First-principles data

[PET-OMat-S (machine-learned potential)] orthorhombic Cs3KRb2Cl3Br3 (Cmm2, orthorhombic), (010) plane strained biaxially by +2.4%: volume = 37.5 Å³ per atom
[PBEsol] cubic sodium antimonide NaSb2 (Fd-3m, cubic): volume = 29.8 Å³ per atom
[PET-OMat-S (machine-learned potential)] monoclinic InGaPSb (Cm, monoclinic): volume = 28.0 Å³ per atom
[PBEsol] YGaAlN3 (Cm): volume = 12.7 Å³ per atom
[GFN1-xTB (tight binding)] monoclinic WMoS2Se2 (Cm, monoclinic) (remark: doubtful: it relaxed to a cell whose proportions differ from the given one's by over 8%): volume = 17.9 Å³ per atom
[r2SCAN] beta-Fe2PO5, uniaxial [110] strain of +0.5%: volume = 11.1 Å³ per atom; vs experimental value: unstrained Fe2PO5 (I41/amd): volume = 11.13 Å³/atom (17 K, diffraction)
[MACE-MPA-0 (machine-learned potential)] tetragonal Mo-Fe-Co-Cu compound MoFeCo3Cu3 (P-4m2, tetragonal): volume = 11.9 Å³ per atom
[rev-vdW-DF2] trigonal tungsten molybdenum telluride WMoTe4 (P-3m1, trigonal), (0001) plane strained biaxially by -1.5%: volume = 24.8 Å³ per atom
[SevenNet-l3i5 (machine-learned potential)] trigonal hafnium niobium aluminum carbide Hf3Nb3Al6C10 (P-3m1, trigonal): volume = 11.7 Å³ per atom
[PBEsol] orthorhombic Ni-Ag compound NiAg (Cmmm, orthorhombic): volume = 13.7 Å³ per atom
[LAK] orthorhombic Ag-In-Pb compound Ag3In3Pb2 (Pmm2, orthorhombic), at p = 4 GPa: volume = 24.8 Å³ per atom
[PBE] trigonal cobalt nickel arsenide CoNiAs2 (P-3m1, trigonal), uniaxial [11-20] strain of -2.4%: volume = 14.0 Å³ per atom
[GFN1-xTB (tight binding)] hexagonal WSSe (P-6m2, hexagonal), P-6m2-ordered, unlike-pair fraction 5%: volume = 17.9 Å³ per atom
[PBEsol] rhombohedral NaBiS2 (sodium bismuth sulfide) (R-3m, rhombohedral), (0001) plane strained biaxially by +0.75%: volume = 23.6 Å³ per atom
[PBE] trigonal PbSiCSn (P3m1, trigonal): volume = 21.2 Å³ per atom
[LDA] trigonal CdAs2O6 (cadmium metaarsenate) (P-31m, trigonal), (0001) plane strained biaxially by +1.5%: volume = 11.2 Å³ per atom; vs experimental value: unstrained CdAs2O6 (P-31m): volume = 10.91 Å³/atom (293 K, diffraction)
[PBEsol] PdNi3Ge2Si2 (Pm): volume = 13.2 Å³ per atom
[rev-vdW-DF2] trigonal vanadium tungsten molybdenum telluride V2WMoTe8 (P3m1, trigonal), (0001) plane strained biaxially by -0.5%: volume = 25.1 Å³ per atom
[MACE-MPA-0+D3(BJ) (machine-learned potential)] tetragonal indium gallium phosphide In3GaP4 (P-4m2, tetragonal): volume = 24.5 Å³ per atom
[r2SCAN] monoclinic platinum silicide Pt6Si5 (P21/m, monoclinic): volume = 15.3 Å³ per atom
[PBEsol] zinc-blende gallium phosphide: volume = 20.2 Å³ per atom; vs experimental value: volume = 20.24 Å³/atom (diffraction)
[r2SCAN] Al3As2Sb (I-4m2), I-4m2 order: volume = 25.0 Å³ per atom
[SevenNet-l3i5 (machine-learned potential)] cubic Au-Ga-Al compound AuGaAl (F-43m, cubic): volume = 19.2 Å³ per atom
[vdW-DF-cx] Sr2RuSnO6 (P4/mmm) (remark: doubtful): volume = 12.9 Å³ per atom
[PET-OMat-S (machine-learned potential)] PbCdSSe (P63mc), -1.5% uniaxial strain along [0001]: volume = 29.6 Å³ per atom
[SevenNet-0+D3(BJ) (machine-learned potential)] monoclinic Cs2Cu2Cl3Br3 (Cm, monoclinic), uniaxial [010] strain of +0.8%: volume = 27.8 Å³ per atom
[PET-OMAD-S (machine-learned potential)] Tl2TaNbS5O (Pmmm), at 2 GPa: volume = 20.3 Å³ per atom
[PBE] orthorhombic Pb2ZrTiO6 (PZT 50/50) (Pmm2, orthorhombic), (010) plane strained biaxially by +1%: volume = 14.5 Å³ per atom
[PBE] Hf3TiO8 (C222): volume = 13.5 Å³ per atom
[PBE] 4H-SiC (P63mc), started as P63mc (form 1): volume = 10.5 Å³ per atom; vs experimental value: SiC (R3m): volume = 10.35 Å³/atom (diffraction)
[PBE] tetragonal cadmium zinc tin antimonide CdZnSn2Sb4 (I-4, tetragonal), uniaxial [100] strain of -2%: volume = 34.2 Å³ per atom
[PET-MAD-S 1.6 (machine-learned potential)] trigonal Pt6GeSi2 (P31m, trigonal), at p = 8 GPa: volume = 14.4 Å³ per atom